DFT results

WN2 (space group P63/mmc)
functional: revPBE
V/N: 10 Å³ per atom
lab value: WN2 (R-3m): volume 13.18 Å³/atom (diffraction)

In4BP5 (space group Cm), -1% biaxial strain in the (001) plane
functional: PET-OMAD-S (machine-learned potential)
V/N: 22 Å³ per atom

Ti3La2Li2O10 (space group I4/mmm), +1% biaxial strain in the (110) plane
functional: PBEsol
V/N: 12 Å³ per atom

TiO2 (space group P3_221)
functional: rigid-ion Morse (force field)
V/N: 19 Å³ per atom
lab value: TiO2 (P42/mnm): volume 10.40 Å³/atom (diffraction)

TiSnBa2O6 (space group Amm2)
functional: SevenNet-0 (machine-learned potential)
V/N: 14 Å³ per atom

Sn8Pd3Au5 (space group P-3m1), +1.5% biaxial strain in the (0001) plane
functional: PBEsol
V/N: 22 Å³ per atom

6H-SiC (space group P6_3mc), -2% biaxial strain in the (0001) plane
functional: Tersoff (force field)
V/N: 10 Å³ per atom
lab value: unstrained SiC (6-layer polytype, P63mc): volume 10.36 Å³/atom (diffraction)

GaB5N3P3 (space group P3m1), at 3 GPa
functional: rev-vdW-DF2
V/N: 10 Å³ per atom

GaSc6N7 (space group Immm), +0.5% biaxial strain in the (100) plane
functional: PET-MAD-S 1.6 (machine-learned potential)
V/N: 11 Å³ per atom

InGaAs2 (space group Cm), -1% biaxial strain in the (001) plane
functional: PBEsol
V/N: 25 Å³ per atom

AgLaOS (space group P3m1)
functional: PBE
V/N: 23 Å³ per atom
lab value: AgLaOS (P4/nmm): volume 18.74 Å³/atom (diffraction)

HfLi8O6 (space group R-3), +2% uniaxial strain along [0001]
functional: PBE
V/N: 9 Å³ per atom

WO3 (space group P-42_1m), +1% biaxial strain in the (001) plane
functional: PBE
V/N: 14 Å³ per atom
lab value: unstrained WO3 (P21/c): volume 13.24 Å³/atom (diffraction)

MoSeTe (space group Pm), +1.6% biaxial strain in the (001) plane
functional: rev-vdW-DF2
V/N: 24 Å³ per atom

CuIrLa2Sb4 (space group P-4m2)
functional: PBEsol
V/N: 24 Å³ per atom

MgCdS2 (space group P-6m2)
functional: LDA
V/N: 25 Å³ per atom

Te (space group C2/m)
functional: PET-MAD-S 1.6 (machine-learned potential)
remark: doubtful: it relaxed to a cell whose proportions differ from the given one's by over 8%
V/N: 32 Å³ per atom
lab value: Te (P3121): volume 34.00 Å³/atom (diffraction)

SnHfAl2Cu2O8 (space group Imm2)
functional: PBEsol
V/N: 11 Å³ per atom

GeSe2 (space group P6_222)
functional: r²SCAN
V/N: 35 Å³ per atom

Al5Rh4Co (space group P4/m), at 20 GPa
functional: MACE-MPA-0 (machine-learned potential)
V/N: 12 Å³ per atom

AlNb (space group I4_1/amd)
functional: PBE
V/N: 17 Å³ per atom

Ag (space group Fm-3m), at 9 GPa
functional: PBE
V/N: 16 Å³ per atom
lab value: Ag (Fm-3m) at ambient pressure: volume 17.06 Å³/atom (diffraction)

Co7Mo3Ti3 (space group R3m), +0.75% biaxial strain in the (11-20) plane
functional: r2SCAN+rVV10
V/N: 12 Å³ per atom

Si2GeO6 (space group C222), +1% biaxial strain in the (010) plane
functional: PBE+D3(BJ)
V/N: 15 Å³ per atom